DFT results

formula & space group & system & method & remark & mean atomic volume [Å³ per atom] & experimental value \\
\hline
Mn$_{3}$P & Cmcm & -2.4% uniaxial strain along [010] & MACE-MPA-0 (machine-learned potential) & - & 11.5 & unstrained Mn3P (I-4): volume = 12.13 Å³/atom (diffraction) \\
CoSc$_{2}$O & R-3m & -3% uniaxial strain along [0001] & HSEsol & - & 12.9 & - \\
lead iodide & Pnma & - & CHGNet 0.3.0 (machine-learned potential) & - & 48.0 & PbI2 (R-3m): volume = 41.84 Å³/atom (diffraction) \\
C32H34N2O2S2 & P-1 & at 1.5 GPa & rVV10 & doubtful: the cell isn't fully relaxed & 8.2 & C32H34N2O2S2 (P-1) at ambient pressure: volume = 9.44 Å³/atom (173 K, diffraction) \\